Calculations on MoPb2 [P6422] (-2.25% uniaxial strain along [1-100]) with DFT-PBEsol yield a cell volume per atom of 21 Å^3/atom.
With DFT-r2SCAN, we obtain for ordered HfTa₁.₅Nb₀.₅C₃ [Pm] (-1% biaxial strain in the (001) plane) a unit-cell parameter a of 5.484 angstrom, a b of 3.166 angstrom, a cell length c of 7.868 angstrom, a density ρ of 12.94 g/cm3, a mean nearest-neighbour distance of 2.235 angstrom and a distance from niobium to the closest atom in its first coordination shell of 2.238 angstrom.
With DFT-PBEsol, we obtain for Hf2SnGeO8 [Immm] (at 7.5 GPa) a maximum distance from Sn to its first-shell neighbors of 2.084 angstrom and a ΔV/V0 of -3.252 %.
Calculations on TiVO₄ [Pc] (+1.5% uniaxial strain along [001]) with DFT-PBE yield a maximum distance from V to its first-shell neighbors of 2.049 angstrom and an average strain perpendicular to the loading direction of -0.523 %.
With PW91, we obtain for AlBN₂ [P6̄m2] a theoretical VBM–CBM gap of 2.4 eV.
Calculations on ordered Mg₀.₆Zn₀.₄O [R3̄m] with DFT-PBEsol yield a theoretical VBM–CBM gap of 2.2 eV.
With DFT-r2SCAN, we obtain for ordered Hf₀.₅Ti₀.₅NbSi₂ [Pm] (+1.5% biaxial strain in the (100) plane) a maximum distance from Nb to its first-shell neighbors of 2.825 angstrom and an out-of-plane strain normal to (100) of -0.849 %.
Calculations on Zn₂AsF [R3m] with PW91 yield a N(E) within ~0.2 eV of EF of 0.041 states/eV per atom.
With MACE-MPA-0 (machine-learned potential), we obtain for Ti3V2Ge3 [P63/mcm] (+1.6% uniaxial strain along [0001]) an E_strained − E_unstrained of 3.550 meV/atom and a uniaxial normal stress (compression negative) of 4.576 GPa.
With SevenNet-0 (machine-learned potential), we obtain for face-centered cubic copper a G_VRH of 37.86 GPa, an aggregate Young's modulus Y (VRH) of 104.4 GPa, a polycrystalline Poisson's ratio ν (Hill average) of 0.378, a vL (polycrystal) of 4.649 km/s, a polycrystalline shear wave velocity of 2.056 km/s and a Debye temperature from elastic wave velocities of 303.6 K. In experiments on it, the shear modulus is 45.5 GPa (polycrystal, 293 K), the Young's modulus is 120 GPa (293 K, soft), the Poisson's ratio is 0.35 (fcc, 293 K), the longitudinal speed of sound is 4660 m/s (sheet, grade M-1, acoustic wave velocities), the transverse speed of sound is 2325 m/s, or 2.325 km/s (298 K, annealed) and the Debye temperature is 343 K (compiled low-temperature limit).
Calculations on B1 lead telluride with GW (G0W0@PBE) yield a theoretical VBM–CBM gap of 0.9 eV. Measurements on it find a band gap of 0.3 eV (298 K).
Calculations on MnFeCoNi [P3m1] (on the lattice of MnFePdNi) with DFT-PBEsol (remark: doubtful) yield a N(E) within ~0.2 eV of EF of 1.522 states/eV per atom, an average electron speed at the Fermi level of 2.096 10⁵ m/s, a spin polarisation of the electronic states near the Fermi level of -27.18 %, a largest local magnetic moment (spin contribution) of 1.595 μB, an orientationally averaged unscreened plasma frequency of 4.467 eV and an ωp (basal plane) of 4.713 eV.